{"compound": "ordered W0.5Mo0.5", "space_group": "No. 40", "system": "(010) plane strained biaxially by -0.8%", "method": "r2SCAN", "cell parameter a [angstrom]": 5.020, "lattice constant b [angstrom]": 7.181, "lattice constant c [angstrom]": 7.072, "crystallographic density D_x [g/cm³]": 14.58, "average nearest-neighbor distance [angstrom]": 2.585, "shortest W nearest-neighbour distance [angstrom]": 2.510}
{"compound": "LiAuI4", "space_group": "No. 14", "method": "LDA", "direction-averaged hole mass m_h (harmonic mean) [m_0]": 0.969}
{"compound": "SrCd3O4", "space_group": "No. 221", "system": "constrained to the SrEu3O4 lattice", "method": "PET-OMat-S (machine-learned potential)", "bulk modulus K [GPa]": 56}
{"compound": "Pb2BiNbO6", "space_group": "No. 38", "method": "PBEsol", "theoretical min. direct gap [eV]": 1.763}
{"compound": "TaVWN3", "space_group": "No. 38", "method": "vdW-DF-cx", "theoretical bandgap [eV]": 0.00}
{"compound": "ordered Sc0.5Ga0.5N", "space_group": "No. 156", "system": "constrained to the ScAlN2 lattice", "method": "AM05", "theoretical min. direct gap [eV]": 2.414}
{"compound": "ordered Hf0.5Zr0.5SnO4", "space_group": "No. 3", "method": "r2SCAN", "formation energy from the elements [eV per atom]": -2.84}
{"compound": "ordered Ba0.5Sr0.5HfO3", "space_group": "No. 44", "method": "SevenNet-l3i5 (machine-learned potential)", "wavenumber of the lowest-lying optical phonon at the Brillouin zone centre (negative if imaginary) [cm⁻¹]": 21.27}
{"compound": "beta-Si3N4", "space_group": "P63/m", "system": "+1.5% uniaxial strain along [0001]", "method": "PBE", "energy relative to the unstrained structure [meV atom⁻¹]": 3.514, "axial stress under uniaxial loading (tensile positive) [GPa]": 7.033}
{"compound": "V2O5", "system": "two-dimensional crystal, uniaxial strain of +1.5% parallel to the shortest primitive vector", "method": "PET-OMAD-S (machine-learned potential)", "energy relative to the unstrained structure [meV atom⁻¹]": 1.308, "in-plane uniaxial stress (+ tensile, − compressive) [N/m]": 1.019}
{"compound": "NbSiC2", "space_group": "P63mc", "method": "PBE", "mean atomic volume [Å3/atom]": 12.4}
{"compound": "Al6P4SbAs", "space_group": "Cm", "method": "PBEsol+D3(BJ)", "remark": "doubtful", "direction-averaged hole mass m_h (harmonic mean) [m_0]": 0.459}
{"compound": "rock-salt LiCl", "space_group": "Fm-3m", "system": "+3% biaxial strain in the (110) plane", "measured": "LiCl (Fm-3m): highest zone-centre phonon 201 cm⁻¹ (film, far-infrared transmission)", "method": "PBEsol", "remark": "without LO-TO splitting", "highest Γ-point phonon frequency [cm⁻¹]": 197}
{"compound": "Li2PbO2", "space_group": "No. 15", "method": "SCAN", "remark": "doubtful", "direction-averaged hole mass m_h (harmonic mean) [m_0]": 1.602}
{"compound": "TiCu", "space_group": "R-3m", "measured": "TiCu (P4/mmm): volume 14.08 Å³/atom (diffraction)", "method": "SevenNet-l3i5 (machine-learned potential)", "mean atomic volume [Å3/atom]": 14.9}
{"compound": "Ni2GeO4", "space_group": "No. 227", "system": "(001) plane strained biaxially by -0.75%", "method": "r2SCAN", "magnetization M [μB per atom]": 0.57}